Q: What does GGA-PBE give for NbFe2Al (space group Fm-3m) (on the lattice of VFe2Al)?
A: The incompressibility is 328 GPa.

Task: estimate the GGA-PBE result for CsCl-type RuTi.
Answer: incompressibility 217 GPa

Q: What does MACE-MPA-0 (machine-learned potential) give for RuCoNi (space group I4mm)?
A: The incompressibility is 227 GPa.

Task: estimate the PET-OMat-S (machine-learned potential) result for FeCoMn2 (space group Fm-3m).
Answer: incompressibility 147 GPa

Task: estimate the GGA-PBE result for In3AlP2As2 (space group R3m).
Answer: incompressibility 58 GPa

Q: What does MACE-MPA-0+D3(BJ) (machine-learned potential) give for O₄PTa (space group Cmmm)?
A: The incompressibility is 168 GPa.

Q: What does SevenNet-l3i5 (machine-learned potential) give for ordered MnS₀.₅Se₀.₅ (space group P6̄m2) (remark: doubtful: it relaxed to a cell whose proportions differ from the given one's by over 8%)?
A: The incompressibility is 57 GPa.

Q: What does GGA-PBE give for AlCo₂Ti (space group P4/mmm)?
A: The incompressibility is 172 GPa.

In the lab, unstrained GeMgO3 (ilmenite, R-3) shows a bulk modulus of 195 GPa (powder, isothermal, diamond anvil cell XRD).
Task: estimate the SevenNet-0 (machine-learned potential) result for GeMgO₃ ilmenite (at the lattice parameters of MgCoO₃).
Answer: incompressibility 200 GPa

As measured, AlO3Sc (GdFeO3-type perovskite, Pnma) has a bulk modulus of 218 GPa (isothermal, from high-pressure compression).
Q: What does MACE-MPA-0 (machine-learned potential) give for AlO₃Sc (space group C2/m)?
A: The incompressibility is 160 GPa.

In the lab, Cu (Fm-3m) shows a bulk modulus of 140 GPa (cold-drawn).
Task: estimate the r²SCAN result for Cu (space group Fm3̄m).
Answer: incompressibility 161 GPa

Experiment gives N4Sn3 (Fd-3m) a bulk modulus of 158 GPa (powder, high-pressure X-ray diffraction in argon).
Task: estimate the SevenNet-l3i5+D3(BJ) (machine-learned potential) result for spinel N₄Sn₃ (space group Fd3̄m).
Answer: incompressibility 165 GPa

Q: What does LDA give for ordered InSe₀.₅S₀.₅ (space group R3m)?
A: The incompressibility is 32 GPa.

Task: estimate the LDA result for ordered AlP₀.₅As₀.₅ (space group R3m).
Answer: incompressibility 82 GPa

Q: What does MACE-MPA-0 (machine-learned potential) give for GeRu₆Si₂ (space group P6̄2m)?
A: The incompressibility is 253 GPa.

Task: estimate the PET-OMAD-S (machine-learned potential) result for Ga₃N₄Y (space group Pm3̄m).
Answer: incompressibility 166 GPa

Task: estimate the GGA-PBEsol result for CdFeO₂ (space group P4/mmm) (at the lattice parameters of MgCdO₂).
Answer: incompressibility 164 GPa

Q: What does GFN1-xTB (tight binding) give for ordered GaP₀.₅As₀.₂₅Sb₀.₂₅ (space group Pmm2)?
A: The incompressibility is 63 GPa.

Measurements on Nb (Im-3m) find a bulk modulus of 170 GPa.
Task: estimate the GFN1-xTB (tight binding) result for Nb (space group Im3̄m).
Answer: incompressibility 100 GPa

Task: estimate the GGA-PBEsol result for Mo₂Nb (space group Fmmm).
Answer: incompressibility 248 GPa

Task: estimate the PET-OMAD-S (machine-learned potential) result for ordered Cd₀.₂Mg₀.₈S (space group R3m).
Answer: incompressibility 57 GPa

Task: estimate the PET-OMAD-S (machine-learned potential) result for ordered AlAs₀.₂₅Sb₀.₇₅ (space group I4̄2m).
Answer: incompressibility 54 GPa

Q: What does PET-OMAD-S (machine-learned potential) give for N₃Ta₂Zr (space group P3̄m1)?
A: The incompressibility is 289 GPa.

Q: What does PET-MAD-S 1.6 (machine-learned potential) give for C₂MoTa (space group C2/m)?
A: The incompressibility is 270 GPa.

Q: What does GGA-PBEsol give for AlBa₂O₆Sb (space group P4/mmm)?
A: The incompressibility is 152 GPa.

Task: estimate the GGA-PBEsol result for N₂OZr₂ (space group I4/mmm).
Answer: incompressibility 157 GPa

Task: estimate the PET-MAD-S 1.6 (machine-learned potential) result for Al₂InP₃ (space group P3m1).
Answer: incompressibility 74 GPa

Q: What does SevenNet-0+D3(BJ) (machine-learned potential) give for LaNOZn (space group P4/nmm) (remark: doubtful: the cell is unstable against strain in DFT)?
A: The incompressibility is 70 GPa.

Task: estimate the MACE-MPA-0 (machine-learned potential) result for AlCo₄W (space group F4̄3m).
Answer: incompressibility 215 GPa

Q: What does GGA-PBE give for L12 Ni3Pd (space group Pm-3m)?
A: The incompressibility is 185 GPa.

Task: estimate the GGA-PBEsol result for ordered Ta₀.₅Nb₀.₅Ru (space group P4/mmm).
Answer: incompressibility 266 GPa

Task: estimate the GGA-PBEsol result for BeS₂SeZn₂ (space group P3m1).
Answer: incompressibility 77 GPa